Q: What does PBEsol give for RuO2 (I41/amd)?
A: The cell volume per atom is 11.8 Å³/atom.
Experimentally, RuO2 (P42/mnm) has a volume of 10.46 Å³/atom (diffraction).